First-principles data

filled skutterudite CeRu₄P₁₂, at the r2SCAN geometry
functional: PBEsol with its own U and V
computed band gap: 0.08 eV
experimental value: band gap = 0.08 eV (filled skutterudite, NMR)

weissbergite (TlSbS₂)
functional: HSE06+D3
computed band gap: 1.68 eV
experimental value: band gap = 1.54 eV (300 K, indirect, electroabsorption)

bertrandite (Be₄Si₂O₇(OH)₂)
functional: RPBE
computed band gap: 5.78 eV

KInS₂ (C2/c)
functional: rVV10
computed band gap: 1.84 eV

Bi₃O₄Cl (C2/c)
functional: HSE06
computed band gap: 3.71 eV
experimental value: optical gap = 2.79 eV (at an unstated temperature, on a powder)

CsSmCdSe3 (Cmcm)
functional: HSEsol
remark: 4f levels left out
computed band gap: 2.96 eV
experimental value: band gap = 2.47 eV (single crystal, (010) face)

erbium aluminum garnet (Er₃Al₅O₁₂)
functional: B3LYP
remark: 4f levels left out
computed band gap: 6.78 eV

chalcopyrite ZnGeP₂ (I4̄2d)
functional: r2SCAN+D3
computed band gap: 1.41 eV
experimental value: band gap = 2.2 eV (chalcopyrite, 298 K)